DFT-PBE predicts that a sheet of NiO has an E_vac − EF of 4.86 eV.

DFT-PBE predicts that the (10-10) surface plane of 2H-LiNbS2 (film thickness 8.7 Å) has an E_vac − EF of 4.30 eV.

DFT-r2SCAN predicts that the (110) surface plane of TiTaRu2 (P4/mmm) (film thickness 4.3 Å) has an E_vac − EF of 4.35 eV.

DFT-r2SCAN predicts that the (0001) surface plane of Sr3CrN3 (P6_3/m) (film thickness 13.0 Å) (remark: doubtful: a reported test of magnetic order or of stability may not show what is said of it) has an E_vac − EF of 2.45 eV.

DFT-PBEsol predicts that the (101) surface plane of BaCr2As2 (I4/mmm) (film thickness 11.5 Å) (remark: not the ground state) has an E_vac − EF of 4.08 eV.

DFT-PBEsol predicts that the (100) surface plane of PtNiGe2 (Pmn2_1) (film thickness 5.4 Å) has an E_vac − EF of 4.66 eV.

DFT-r2SCAN gives the (110) surface plane of NbPt2 (Immm) (film thickness 9.1 Å) an E_vac − EF of 4.79 eV.

DFT-PBE gives the (0001) surface plane of dhcp Co (P6_3/mmc) (film thickness 6.1 Å) an E_vac − EF of 4.96 eV. Experimentally, Co (hcp, P63/mmc) has a work function of 5.1 eV ((0001) face, 300 K, photoemission).